Calculated properties

Calculations on FeB-type MnB ((100) biaxial strain, ε = -2%) with r2SCAN+rVV10 yield a total magnetic moment per atom of 1.0 μB/atom. In experiments on unstrained MnB (Pnma), the saturation moment per atom is 0.96 μB. With N12, we obtain for RhSrF6 [R-3] (in the unit cell of CaRhF6) a total magnetic moment per atom of 0.1 μB/atom. With r2SCAN+rVV10, we obtain for Hf2VS3Te3 [P3m1] a total magnetic moment per atom of 0.1 μB/atom. Calculations on MnPdLaGe2 [I-4m2] ((110) biaxial strain, ε = +2%) with AM05+SOC yield a total magnetic moment per atom of 0.8 μB/atom. Calculations on Ru4FeMnTi2 [I4/mmm] with PBEsol yield a total magnetic moment per atom of 0.8 μB/atom. Calculations on Mn2YSiP [I4mm] with LDA yield a total magnetic moment per atom of 0.7 μB/atom. With HSE06, we obtain for FeTaO4 [I-4m2] (-3.6% biaxial strain in the (001) plane) a total magnetic moment per atom of 0.0 μB/atom. With r2SCAN, we obtain for Pt2Nd [Fd-3m] a total magnetic moment per atom of 1.2 μB/atom. Measurements on it find a saturation moment per atom of 0.703 μB. With LDA+SOC, we obtain for NiRhMo [P6_3/mmc] a total magnetic moment per atom of 0.0 μB/atom. With TASK, we obtain for NiCdC2O6 [R-3] ((0001)-plane biaxial strain: +2%, cell clamped out of plane) a total magnetic moment per atom of 0.2 μB/atom. With HSE06, we obtain for VInCaF6 [P312] (uniaxial [0001] strain of -2.25%, laterally clamped) a total magnetic moment per atom of 0.2 μB/atom. Calculations on L10 PtCo [P4/mmm] (uniaxially strained by +1% along [001]) with LDA+SOC yield a total magnetic moment per atom of 1.0 μB/atom. Experimentally, unstrained PtCo (P4/mmm) has a net moment of 1.2 μB/atom. With PBEsol, we obtain for SnMnBr6 [R-3] a total magnetic moment per atom of 0.0 μB/atom. With HSEsol, we obtain for Cs2KMoBr3F3 [Fmm2] a total magnetic moment per atom of 0.3 μB/atom. With r2SCAN+rVV10, we obtain for CoCu5 [P4/mmm] (on the lattice of CoPt5) a total magnetic moment per atom of 0.3 μB/atom. With HSE06, we obtain for PbPd2Mn [Fm-3m] ((001) biaxial strain, ε = -1.2%) a total magnetic moment per atom of 1.2 μB/atom.